Computed values

| Crystal | Symmetry | System | Method | Remark | Result | observed |
|---|---|---|---|---|---|---|
| AlNiTa<sub>4</sub> | P4/mcc | neutral tantalum vacancy, calculated in a cell of 24 atoms | PBEsol+DMFT | - | largest local d moment surviving at long times in the paramagnet 0.050 μ_B; largest equal-time local magnetic moment of any d shell 1.086 μ_B | - |
| RhSnY<sub>2</sub> | P2<sub>1</sub>/m | - | HSE06 | - | density of states within about 0.2 eV of the Fermi energy 0.364 states/eV per atom | - |
| HfNi11P | C2/m | neutral Ni vacancy (next to 1 Hf, 12 Ni and 1 P), 26-atom cell | r2SCAN | - | average outward movement of the atoms coordinating the defect site -0.005 Å; maximum host-atom displacement Δr<sub>max</sub> 0.122 Å | - |
| ScSeS | P-1 | - | HSE06 | - | formation energy -1.69 eV per atom | - |
| FeNiPt<sub>2</sub> | - | thin (100)-oriented layer, thickness ≈ 9 Å | rev-vdW-DF2 | - | electron work function 5.26 eV | - |
| AgAu<sub>2</sub>Cu<sub>2</sub>Pd<sub>2</sub> | C2/m | neutral gold vacancy, 28 atoms per supercell, pure elements as reference | MACE-MPA-0 (machine-learned potential) | - | E<sub>f</sub> 1.22 eV | - |
| Al<sub>2</sub>Bi<sub>3</sub>Cd<sub>3</sub>GaTe<sub>3</sub> | Cm | - | HISS | - | volume 33.0 Å³ per atom | - |
| Ti2ZrMoSeS7 | Cm | - | r2SCAN | doubtful: it includes the strain energy of another functional's geometry | formation energy -1.33 eV per atom | - |
| Cd3HgTe4 | P3m1 | (11-20) surface, 11.5 Å film | TM | - | EA 3.95 eV | - |
| Al<sub>7</sub>C<sub>4</sub>GeO<sub>4</sub> | R3m | pair in the middle configuration | PET-MAD-S 1.6+D3(BJ) (machine-learned potential) | - | pair association energy (negative favors association) -0.191 eV | - |
| Ag<sub>3</sub>Sn | Cmcm | - | AM05 | doubtful | density of states within about 0.4 eV of the Fermi energy 0.305 states/eV per atom | - |
| Co2P2O7 | C2/m | (110) surface, 10.0 Å film | PBEsol | - | magnetic moment 0.55 μB/atom | - |
| N<sub>2</sub>OZr<sub>2</sub> | I4/mmm | (100) slab, 8.0 Å thick | HISS | - | calculated minimum direct band gap 4.363 eV | - |
| Pb2SSe | P4mm | Au substituting for Pb (next to 4 S and 2 Se), 6.25% Au | rVV10 | - | calculated largest energy gap near the Fermi level 0.356 eV; calculated energy of the lowest unoccupied state relative to the highest occupied state 0.000 eV | undoped PbS0.5Se0.5 (alloy, Fm-3m): band gap 0.33 eV (300 K) |
| SrGeF<sub>6</sub> (strontium hexafluorogermanate) | R-3m | - | r2SCAN | - | volume 12.4 Å³ per atom | - |
| Cl<sub>3</sub>LiZn | Cmc2<sub>1</sub> | 2D form, 1 layer thick | vdW-DF3-opt2 | - | IP 7.96 eV | - |
| Hf<sub>5</sub>O<sub>6</sub>Zr | P-6 | - | PBEsol | - | longitudinal sound speed in the polycrystalline material 5.755 km s⁻¹; polycrystalline transverse sound velocity 3.317 km s⁻¹; Θ<sub>D</sub> (elastic) 474.9 K | - |
| Au3Ag12Cu | P4/mmm | Pb substituting for Ag (site 1 of 5), 1 in 24 | r2SCAN | doubtful: the k-mesh, or the interpolation on it, may be too coarse | lattice constant a 4.076 Å; c-axis lattice parameter 16.65 Å | - |
| Pb6STe5 | P-1 | neutral S-on-Te antisite (site 3 of 3), 24-atom cell, from the pure elements | PBEsol | - | E<sub>f</sub> -0.08 eV | - |
| Ga4PBi2Sb | P-42m | - | PBEsol | - | density of states within about 0.4 eV of the Fermi energy 0.097 states/eV per atom; modulus of rigidity (Hill average) 26.75 GPa; Young's modulus (Voigt–Reuss–Hill average) 68.37 GPa; highest Γ-point phonon frequency of the simulation cell 294.1 cm^-1; mixing energy relative to Ga<sub>4</sub>PBi<sub>3</sub> and Ga<sub>4</sub>PSb<sub>3</sub> in the P-43m structure 4.425 meV/atom; Hill-averaged Poisson ratio 0.278 | - |
| EuIn4 | C2/m | - | PBEsol | - | lattice constant a 11.80 Å; lattice parameter b 4.811 Å; c-axis lattice parameter 9.914 Å; calculated density 7.701 g/cm^3; mean nearest-neighbour distance 2.973 Å; lattice angle β of the conventional cell 110.5 deg | a = 11.928, b = 5.099, c = 9.865 Å (single crystal, single-crystal X-ray diffraction, on the paper's own axes) |
| Ge<sub>4</sub>HfLa<sub>2</sub>Pt<sub>3</sub> | C222 | antimony-for-germanium substitution (site 1 of 3), sublattice concentration 1/12 | HSE06 | - | density of states within about 0.4 eV of the Fermi energy 0.282 states/eV per atom | - |
| ClCsF<sub>6</sub> | R-3m | (11-20) slab, 11.4 Å thick | PBEsol+D3 | - | IP 7.50 eV | - |
| Al<sub>7</sub>AsGaP<sub>7</sub> | Cm | - | r2SCAN | - | lattice constant a 25.50 Å; lattice parameter b 3.890 Å; c-axis lattice parameter 6.735 Å | - |